First-principles data

When CuAl2-type NiTa<sub>2</sub> (I4/mcm) (biaxial ε<sub>∥</sub> = +1%, (100) plane) is calculated with HSE, the volume is 15.6 Å³/atom. In experiments on unstrained NiTa2 (I4/mcm), the volume is 15.55 Å³/atom (diffraction).
When HfZrTiS6 (Cm) is calculated with rVV10 (remark: doubtful), the mean electron mass is 0.78 m_e.
We ran MS-B86bl on CuSi<sub>2</sub>Ti (P4/nmm) and found that its energy of formation is -0.41 eV/atom.
When C<sub>4</sub>Si<sub>3</sub>Ti (Amm2) (uniaxially strained by +1.5% along [010]) is calculated with GFN1-xTB (tight binding), the calculated smallest direct gap is 1.062 eV.
When Ti6TeSe3 (Amm2) is calculated with SCAN, the density of states within about 0.2 eV of the Fermi level is 0.455 states/eV per atom.
When InPdTiZn (F-43m) is calculated with HSE, the calculated band gap is 0.00 eV.
We ran r2SCAN-L on GaGeMg<sub>4</sub>Pt<sub>2</sub> (P-6m2) and found that its density of states within about 0.2 eV of the Fermi level is 0.161 states/eV per atom.
When AuNb (P4/mmm) is calculated with PBEsol+SOC, the density of states within about 0.4 eV of the Fermi level is 0.884 states/eV per atom.
We ran HSE on HfNb<sub>5</sub> (C2/m) (uniaxially strained by -1.5% along [100]) and found that its lowest optical phonon at the zone centre (negative if imaginary) is 85.12 cm⁻¹.
When GaIn<sub>2</sub>N<sub>4</sub>Sc (Cmmm) is calculated with rMS-RPBEl, the volume is 11.8 Å³/atom.
When SrLaAu2P2 (P-3m1) is calculated with vdW-DF-cx, the energy of formation is -0.99 eV/atom.
When CGa<sub>4</sub>O<sub>4</sub> (I-4) is calculated with HISS, the mean electron mass is 0.30 m_e.
We ran GGA-PBEsol on Cu<sub>2</sub>NiS<sub>4</sub>Si (I-42m) (remark: not the ground state) and found that its lowest optical phonon at the zone centre (negative if imaginary) is 87.15 cm⁻¹.
When In<sub>5</sub>P<sub>4</sub>Sb (I-4m2) (biaxial ε<sub>∥</sub> = -2%, (001) plane) is calculated with HSE12, the calculated band gap is 0.95 eV.
When TiLiB (Cmcm) is calculated with GGA-PBEsol (remark: without LO-TO splitting), the top optical phonon is 894 cm-1.
When Co2HfSi2 (I4/mmm) is calculated with GGA-PBEsol, the resistivity from phonons at 300 K (in the basal plane) is 18.55 μΩ cm, the resistivity from phonons at 300 K (along c) is 7.603 μΩ cm, the electron-phonon coupling constant λ is 0.217 and the electrons' mean free path at 300 K is 10.43 nm.
When GaMn (Cmcm) (shear strain of +1.2% between the [100] and [010] directions) is calculated with DFT-LDA, the density of states within about 0.2 eV of the Fermi level is 0.678 states/eV per atom, the mean Fermi velocity is 3.288 10⁵ m/s, the spin polarisation near the Fermi level is -18.14 % and the largest spin moment on one atom is 2.652 μB.
We ran GGA-PBEsol on C<sub>4</sub>Si<sub>2</sub>TaW (P3m1) and found that its density of states within about 0.2 eV of the Fermi level is 0.306 states/eV per atom.
When InGeSb (P213) is calculated with TPSS (remark: doubtful: it includes the strain energy of another functional's geometry), the energy of formation is 0.21 eV/atom.
We ran GGA-PBEsol on Sr3MgO (Pm-3m) (remark: doubtful) and found that its density of states within about 0.2 eV of the Fermi level is 0.780 states/eV per atom.
When GaPt<sub>2</sub>SrTi (I-4m2) (biaxial ε<sub>∥</sub> = -0.5%, (001) plane) is calculated with HSE, the lowest optical phonon at the zone centre (negative if imaginary) is 93.70 cm⁻¹.
We ran r²SCAN on GePtTi (P-62m) and found that its density is 11.15 g/cm³, its mean distance to the nearest neighbour is 2.551 Å, its lattice constant a is 6.556 Å, its lattice constant c is 3.787 Å and its mean distance from the Pt site to its 4 nearest neighbours is 2.505 Å.
When AgBaScTe<sub>3</sub> (Cmcm) is calculated with r²SCAN, the density is 6.011 g/cm³, the mean distance to the nearest neighbour is 2.924 Å, the lattice constant a is 4.441 Å, the lattice constant b is 14.92 Å, the lattice constant c is 11.22 Å and the mean distance from Te to its 3 nearest neighbours is 2.906 Å.
We ran GGA-PBEsol on AlGa<sub>2</sub>InSb<sub>4</sub> (Amm2) (-3% biaxial strain parallel to (100), zero out-of-plane strain) (remark: without LO-TO splitting) and found that its top optical phonon is 333 cm-1.
We ran vdW-DF3-opt1 on O<sub>2</sub>PbSr (P4mm) and found that its calculated band gap is 1.44 eV.
When Pd<sub>2</sub>ScY (Fm-3m) is calculated with PET-OMat-S (machine-learned potential), the volume is 20.0 Å³/atom.
We ran MACE-MPA-0 (machine-learned potential) on Nb<sub>2</sub>TiV (F-43m) and found that its energy of formation is 0.06 eV/atom.
When GeN<sub>2</sub>OSi (Cm) (biaxial ε<sub>∥</sub> = +1%, (001) plane) is calculated with PET-MAD-S 1.6 (machine-learned potential), the energy relative to the unstrained cell is 2.113 meV/atom and the mean in-plane stress, positive in tension is 2.669 GPa.
We ran r²SCAN on H<sub>2</sub>HfTe (R3m) and found that its lowest optical phonon at the zone centre (negative if imaginary) is 136.0 cm⁻¹.
We ran GGA-PBEsol on Mn<sub>2</sub>Si<sub>2</sub>Y (I4/mmm) and found that its density of states within about 0.2 eV of the Fermi level is 0.533 states/eV per atom, its spin polarisation near the Fermi level is -7.75 % and its largest spin moment on one atom is 1.697 μB. Experimentally, it has an ordered moment of 2.4 μB (for Mn, 80 K, neutron powder diffraction).
We ran WC on SnGe (F-43m) (at 0.5 GPa) and found that its density of states within about 0.2 eV of the Fermi level is 0.044 states/eV per atom.
When Al<sub>2</sub>LuO<sub>6</sub>Y (R-3) is calculated with DD-RSH-CAM, the calculated smallest direct gap is 8.097 eV.